DFT results

Q: What does r2SCAN+rVV10 give for ordered Hg<sub>0.75</sub>Cd<sub>0.25</sub>S (space group I-42m)?
A: The compression modulus is 62 GPa.

Task: estimate the DFT (PBEsol) result for BiInTi<sub>6</sub> (space group Amm2).
Answer: compression modulus 116 GPa

Task: estimate the r2SCAN meta-GGA result for Al<sub>2</sub>Cu<sub>2</sub>Te<sub>3</sub>S (space group C2).
Answer: compression modulus 62 GPa

Q: What does r2SCAN+U give for MnNiNd<sub>2</sub>O<sub>6</sub> (space group P2<sub>1</sub>/c)?
A: The compression modulus is 176 GPa.

Task: estimate the r2SCAN meta-GGA result for Ga4GeO7 (space group Pmn21).
Answer: compression modulus 48 GPa

Task: estimate the r2SCAN+rVV10 result for GaZn<sub>2</sub>NaTe<sub>4</sub> (space group I-42m).
Answer: compression modulus 41 GPa

Q: What does r2SCAN meta-GGA give for Cs2KSbF6 (space group Fm-3m)?
A: The compression modulus is 34 GPa.

Task: estimate the r2SCAN meta-GGA result for BiInMg<sub>14</sub> (space group P-6m2).
Answer: compression modulus 42 GPa

Task: estimate the r2SCAN meta-GGA result for Ca<sub>3</sub>PI<sub>3</sub> (space group I4<sub>1</sub>32).
Answer: compression modulus 24 GPa

Q: What does r2SCAN meta-GGA give for Al<sub>6</sub>CoFe<sub>5</sub> (space group P2/m)?
A: The compression modulus is 118 GPa.

Task: estimate the r2SCAN meta-GGA result for Al<sub>2</sub>CS (space group I-42d).
Answer: compression modulus 121 GPa

Task: estimate the r2SCAN+rVV10 result for Cd<sub>2</sub>PbCl<sub>6</sub> (space group P-31m).
Answer: compression modulus 40 GPa

Task: estimate the r2SCAN meta-GGA result for Ti<sub>2</sub>ZrC<sub>3</sub> (space group P-3m1).
Answer: compression modulus 247 GPa

Q: What does r2SCAN meta-GGA give for Ba2NiZn (space group Amm2)?
A: The compression modulus is 11 GPa.

Q: What does r2SCAN meta-GGA give for IrMn<sub>3</sub> (space group P6<sub>3</sub>/mmc)?
A: The compression modulus is 136 GPa.

Task: estimate the r2SCAN meta-GGA result for B2 thorium monotelluride.
Answer: compression modulus 87 GPa
As measured, it has a bulk modulus of 102 GPa (high-pressure X-ray diffraction).